formula & symmetry & method & remark & net spin moment [Bohr magnetons per atom] & experiment \\
\hline
TaFe2 & P63/mmc & optB88-vdW & - & 0.15 & - \\
skutterudite LaRu4P12 & - & r2SCAN0 & - & 0.03 & - \\
half-Heusler TiNiSb & - & LAK & in its own antiferromagnetic order & 0.00 & - \\
Mn3Ta2O8 & I41/a & DFT-PBE & - & 0.19 & - \\
body-centered cubic vanadium & - & r2SCAN0 & - & 1.03 & - \\
tolbachite (CuCl2) & C2/m & BLYP & it relaxed far from the starting structure; in its own antiferromagnetic order & 0.00 & - \\
Ni3S4 (trinickel tetrasulfide) & Fd-3m & r2SCAN+D4 & - & 0.04 & - \\
calcite-type vanadium borate & - & r2SCAN+rVV10 & - & 0.40 & net moment = 0.362 μB/atom (from static magnetisation) \\